Computed values

DFT (r2SCAN) gives calcium magnesium iron oxide (Ca3MgFe2O9) (P-3m1) a net magnetic moment of 0.00 μB/atom.
hybrid DFT (HSE06) gives La3Mn2N3P2 (I4/mmm) a net magnetic moment of 0.39 μB/atom.
PBEsol+SOC predicts that FeIr3 (Pm-3m) has a net magnetic moment of 0.00 μB/atom.
DFT (PBEsol) predicts that the Mn-Pd-Ni-Ga compound MnPdNiGa (I-4m2) (+2% biaxial strain in (001), no Poisson relaxation) has a net magnetic moment of 1.02 μB/atom.
r²SCAN-L predicts that BaLaFeTaO6 (I-4) (-2.4% strain along [100], no Poisson relaxation) has a net magnetic moment of 0.40 μB/atom.
DFT (r2SCAN) gives Ir5CoAl4 (P4/mmm) (at 20 GPa) a net magnetic moment of 0.28 μB/atom.
DFT (LDA) gives C4H12Br4FeP (F-43m) (at 1 GPa) a net magnetic moment of 0.23 μB/atom.
hybrid DFT (HSE06) predicts that CrRh2Pb (I4/mmm) (on the lattice of CrRh2Sn) has a net magnetic moment of 0.00 μB/atom.
DFT (PBEsol) gives nickel vanadium oxide (NiVO4) (C2/m) a net magnetic moment of 0.09 μB/atom.
DFT (PBEsol) predicts that the Mn-Pt-Co-Al compound MnPtCoAl (F-43m) has a net magnetic moment of 1.25 μB/atom.
hybrid DFT (HSE06) gives manganese chromium titanium selenide (MnCr2TiSe6) (R3) a net magnetic moment of 0.10 μB/atom.
DFT (r2SCAN) predicts that La2Rh4FeP3 (P-4m2) has a net magnetic moment of 0.29 μB/atom.
DFT (r2SCAN) predicts that Co2Pt2Ni3 (R-3m) (-3.6% uniaxial strain along [1-100]) has a net magnetic moment of 0.96 μB/atom.
DFT (r2SCAN) predicts that Co4Ag3 (I4/mmm) (on the lattice of Ir4Ag3) has a net magnetic moment of 1.07 μB/atom.
HISS gives the Fe-Rh-Pd-Ni compound Fe7Rh3PdNi3 (P4mm) (remark: doubtful: the run may have ended in a false, metastable or unconverged electronic or spin state) a net magnetic moment of 1.92 μB/atom.
hybrid DFT (HSE06) predicts that the Fe-Pd compound FePd3 (I4/mmm) has a net magnetic moment of 1.06 μB/atom. Experimentally, FePd3 (Pm-3m) has a saturation moment per atom of 1.09 μB (experimental moment per formula unit).
DFT (PBEsol) predicts that the Mn-Au-Co compound MnAu9Co2 (P4/mmm) has a net magnetic moment of 0.64 μB/atom.
r²SCAN+rVV10 predicts that CsVCl3 (cesium vanadium trichloride) (P6_3/mmc) ((0001)-plane biaxial strain: +1.5%) (remark: doubtful: the run may have ended in a false, metastable or unconverged electronic or spin state) has a net magnetic moment of 0.45 μB/atom.
DFT (r2SCAN) predicts that iron gold germanide (Fe2Au3Ge) (P6_3/mmc) has a net magnetic moment of 1.07 μB/atom.
DFT (PBEsol) gives the U-Ru-In compound URuIn5 (P4/mmm) (remark: not the ground state) a net magnetic moment of 0.32 μB/atom.
r²SCAN+SOC predicts that the Ta-Mn-Pd compound TaMnPd6 (P4/mmm) (under 10 GPa pressure) has a net magnetic moment of 0.58 μB/atom.
TASK predicts that SrBiFeNbO6 (R3) has a net magnetic moment of 0.40 μB/atom.
DFT (PBEsol) gives the Ni-Pd-Sn compound Ni9PdSn2 (P4/mmm) a net magnetic moment of 0.16 μB/atom.
DFT (PBEsol) gives Co (cobalt) (P4_132) ((110)-plane biaxial strain: -1.5%) a net magnetic moment of 1.60 μB/atom. Experiment gives unstrained Co (P63/mmc) a saturation moment per atom of 1.7 μB (0 K).